compound  symmetry  system  functional  remark  result  lab value
niobium iron antimonide half-Heusler  -  -  TASK  -  theoretical excess of the least direct gap over the band gap in TASK 0.67 eV  -
Y2GeTe4  C2/m, #12  -  HSE06  -  theoretical least direct gap 1.47 eV  -
CaMgO2 (calcium magnesium oxide)  Pmmn, #59  -  r2SCAN  -  net magnetic moment 0.0 μB/atom  -
beta-tungsten monoboride  -  -  anisotropic Eliashberg theory in r²SCAN  -  superconducting temperature by anisotropic Eliashberg theory in r2SCAN 6.0 K  superconducting temperature = 2.8 K (by magnetic measurements)
ScTiSn  P4/nmm  -  r2SCAN  -  bulk modulus 87 GPa  -
cubic barium stannate  -  -  QSGW  -  theoretical band gap 4.2 eV  band gap = 3.1 eV (perovskite)
NdCoSi  P4/nmm, #129  -  r2SCAN  4f moments left out  largest atomic moment 0.87 μB; magnetisation 0.00 T; size of the spin polarisation at Fermi level 0.00 %; lead of parallel spins over the best other order -10 meV per magnetic atom  -
Y2ScN3  P-3m1, #164  -  r²SCAN+rVV10  -  volume 13 Å³/atom  -
SrPt2(311)  Fd-3m, #227  -  r²SCAN+rVV10  -  work function 3.4 eV  -
SrGa2O4 (strontium gallate)  P63, #173  temperature: 300  HSE06  -  lattice thermal conductivity in its best direction at 300 K by the Boltzmann equation in HSE06 1.04 W/(m K); mean lattice thermal conductivity with one isotope of each element at 300 K by the Boltzmann equation in HSE06 1.03 W/(m K); share of the heat-carrying phonons' scattering that is by four-phonon collisions at 300 K by the Boltzmann equation in HSE06 24.8 %; free path beyond which half of the heat is carried at 300 K by the Boltzmann equation in HSE06 2.7 nm; lattice thermal conductivity along a at 300 K by the Boltzmann equation in HSE06 1.02 W/(m K); lattice thermal conductivity along b at 300 K by the Boltzmann equation in HSE06 1.02 W/(m K)  -
Zr2Nb2C3  C2/m  anion: C  r²SCAN+rVV10  -  energy of hydrolysis to CH4 -2.83 eV per H₂O  -
CaTe (calcium telluride)  I-4m2, #119  -  r²SCAN+rVV10  -  volume 37 Å³/atom  CaTe (Fm-3m): volume = 31.93 Å³/atom (diffraction)